Within OFR2, Mo₂NbTi (Pm, monoclinic) is found to have a computed VBM–CBM gap of 0.00 eV.
ordered W₀.₅Mo₀.₅O₂ (Cmmm, orthorhombic) (uniaxially strained by -2.25% along [001], zero transverse strain) was studied in LDA, where its computed VBM–CBM gap equals 0.00 eV.
In₆P₅Sb (P3m1, trigonal) was studied in TPSS, where its computed VBM–CBM gap equals 0.00 eV. Measurements on In6P5Sb (alloy, F-43m) find a band gap of 1.03 eV (film, 10 K, fit to optical absorption spectrum).
O₃SbY (R3m, rhombohedral) was studied in CAM-B3LYP, where its computed VBM–CBM gap equals 7.76 eV.
Ca₂NiRhZn (Imm2, orthorhombic) was studied in HISS, where its computed VBM–CBM gap equals 0.00 eV.
Mo₂SSeTe₂ (R3m, rhombohedral) (ε_biax = +1.2% in the (0001) plane) was studied in revPBE0, where its computed VBM–CBM gap equals 1.43 eV.
Au₂F₈LiNa (C2/m, monoclinic) (ε_biax = +2.4% in the (001) plane) was studied in r2SCAN, where its computed VBM–CBM gap equals 2.66 eV.
Ti₅W (P1̄, triclinic) was studied in PBEsol, where its computed VBM–CBM gap equals 0.00 eV.
ordered AlSb₀.₇₅As₀.₂₅ (R3̄m, rhombohedral) (at a pressure of 3 GPa) was studied in r2SCAN+SOC, where its computed VBM–CBM gap equals 0.00 eV.
Cs2SeI4 (I4/mmm) (+2.4% biaxial strain in the (001) plane) was studied in DD-RSH-CAM, where its computed VBM–CBM gap equals 3.68 eV.
PtSn (Pnma, orthorhombic) was studied in HSE06, where its computed VBM–CBM gap equals 0.00 eV. Measurements on PtSn (B8_1, P63/mmc) find a band gap of 0 eV (a metal, no gap).
AgZrTa (Cmme) was studied in WC, where its computed VBM–CBM gap equals 0.00 eV.
Within HISS, zinc metagermanate (ZnGeO₃) (R32, rhombohedral) is found to have a computed VBM–CBM gap of 4.76 eV.
InGa3Al2P6 (Pmm2) was studied in HSE06, where its computed VBM–CBM gap equals 2.10 eV.
AuS (C2/m) (-1.5% biaxial strain in the (100) plane) was studied in HSE06+D3, where its computed VBM–CBM gap equals 1.40 eV.
stannite Cu₂GeHgS₄ (I4̄2m, tetragonal) was studied in HSE06, where its computed VBM–CBM gap equals 1.09 eV. Experiment gives Cu2GeHgS4 (high-temperature orthorhombic, Pmn21) a band gap of 1.6 eV.